{"compound": "wurtzite MgS", "space_group": "P63mc", "observed": "MgS (Fm-3m): volume 17.61 Å³/atom (diffraction)", "method": "DFT-PBEsol", "volume [Å³/atom]": 22.5}
{"compound": "Re2AuNaO8", "space_group": "I-4", "method": "HSE06@PBE", "calculated smallest direct gap [eV]": 2.657}
{"compound": "ferroelectric LiNbO3", "space_group": "R3c", "system": "started as R3c", "observed": "optical gap 3.8 eV (single crystal, onset of fundamental absorption, approximate)", "method": "HSE06@PBE", "calculated band gap [eV]": 5.46}
{"compound": "SnZrSSe3", "system": "2D sheet", "method": "HSE03", "remark": "doubtful: the run may have ended in a false, metastable or unconverged electronic or spin state", "calculated band gap [eV]": 0.00}
{"compound": "potassium monofluorophosphate (K2PO3F)", "space_group": "Pnma", "system": "uniaxial strain ε = +1.2% along [100]", "method": "HSE06@PBE", "calculated band gap [eV]": 6.43}
{"compound": "Cr4CdSrO8", "space_group": "Immm", "method": "PBE+U", "lattice constant a [Å]": 3.840, "lattice constant b [Å]": 8.294, "lattice constant c [Å]": 11.94}
{"compound": "NaCl-type hafnium carbide", "system": "ε_biax = +1% in the (001) plane", "method": "DFT-PBEsol", "remark": "without LO-TO splitting", "highest zone-center phonon [cm-1]": 465}
{"compound": "ordered Mg0.5Zn0.5O", "space_group": "P3m1", "system": "under 7.5 GPa", "observed": "Mg0.5Zn0.5O (alloy, P63mc): band gap 4.5 eV (film)", "method": "PBE+D3(BJ)", "calculated band gap [eV]": 1.61}